Task: estimate the PBEsol, at 300 K with vibrations result for LaAcC₄ (lanthanum actinium carbide) in #12.
Answer: finite-temperature volume V at 300 K (DFT-PBEsol, vibrations included) 17.59 Å^3/atom

Task: estimate the PBEsol, at 300 K with vibrations result for Zn₃NbN₄ (zinc niobium nitride) in #215.
Answer: finite-temperature volume V at 300 K (DFT-PBEsol, vibrations included) 12.28 Å^3/atom

Task: estimate the PBEsol, at 300 K with vibrations result for BaTaNbO₆ (barium tantalum niobium oxide) in #26.
Answer: finite-temperature volume V at 300 K (DFT-PBEsol, vibrations included) 13.81 Å^3/atom

Q: What does PBEsol, at 300 K with vibrations give for LiHf₂TiN₄ (lithium hafnium titanium nitride) in #119?
A: The finite-temperature volume V at 300 K (DFT-PBEsol, vibrations included) is 10.49 Å^3/atom.

Q: What does PBEsol, at 300 K with vibrations give for AgLaO2 in R-3m?
A: The finite-temperature volume V at 300 K (DFT-PBEsol, vibrations included) is 19.03 Å^3/atom.

Q: What does PBEsol, at 300 K with vibrations give for YNiAl2 in Cmcm?
A: The finite-temperature volume V at 300 K (DFT-PBEsol, vibrations included) is 17.53 Å^3/atom.

Q: What does PBEsol, at 300 K with vibrations give for Ba3SnO in P63/m?
A: The finite-temperature volume V at 300 K (DFT-PBEsol, vibrations included) is 32.09 Å^3/atom.
As measured, Ba3SnO (Pm-3m) has a volume of 32.34 Å³/atom (diffraction).

Q: What does PBEsol, at 300 K with vibrations give for TmTl₇ intermetallic in #225?
A: The finite-temperature volume V at 300 K (DFT-PBEsol, vibrations included) is 27.42 Å^3/atom.

Task: estimate the PBEsol, at 300 K with vibrations result for Tb₂ZnSb₄ (terbium zinc antimonide) in #115.
Answer: finite-temperature volume V at 300 K (DFT-PBEsol, vibrations included) 25.58 Å^3/atom

Q: What does PBEsol, at 300 K with vibrations give for Ir₅Zn₂SiB₂ in #127?
A: The finite-temperature volume V at 300 K (DFT-PBEsol, vibrations included) is 12.39 Å^3/atom.

Task: estimate the PBEsol, at 300 K with vibrations result for LiMoZn₆ intermetallic in #225.
Answer: finite-temperature volume V at 300 K (DFT-PBEsol, vibrations included) 14.03 Å^3/atom

Q: What does PBEsol, at 300 K with vibrations give for TaSb (tantalum antimonide) in #187?
A: The finite-temperature volume V at 300 K (DFT-PBEsol, vibrations included) is 20.63 Å^3/atom.